Task: estimate the PET-MAD-S 1.6 (machine-learned potential) result for hexagonal MoTa2N3 in P-6m2, No. 187.
Answer: average volume per atom 10.5 Å^3/atom

Task: estimate the DFT (PBEsol) result for α-AlH3.
Answer: Hill-averaged shear modulus GH 47.83 GPa, isotropic Young's modulus in the Voigt–Reuss–Hill (VRH) scheme 101.5 GPa, C11 88.47 GPa, C12 -8.77 GPa and C13 19.79 GPa

Task: estimate the GFN1-xTB (tight binding) result for rhombohedral SiSn in R-3m, No. 166.
Answer: average volume per atom 26.5 Å^3/atom

Task: estimate the DFT (PBEsol) result for trigonal Al2LaGe2 in P-3m1, No. 164 (-1% uniaxial strain along [0001]).
Answer: average volume per atom 21.9 Å^3/atom
Experiment gives unstrained Al2LaGe2 (P-3m1) a volume of 22.43 Å³/atom (diffraction).

Q: What does DFT (PBEsol) give for tetragonal Al2NiRu in P4/mmm, No. 123?
A: The formation energy per atom is -0.70 eV atom⁻¹.

Q: What does DFT-LDA give for trigonal GaYN2 in P3m1, No. 156 (-0.75% biaxial strain in the (11-20) plane) (remark: doubtful)?
A: The hole effective mass (harmonic mean over directions) is 1.789 m0.

Q: What does r²SCAN+SOC give for hexagonal TaSbS2 in P-6m2, No. 187?
A: The formation energy per atom is -0.85 eV atom⁻¹.

Q: What does Stillinger-Weber (force field) give for zinc-blende ZnSe?
A: The average volume per atom is 22.8 Å^3/atom.
When it is measured, the volume is 22.55 Å³/atom (diffraction).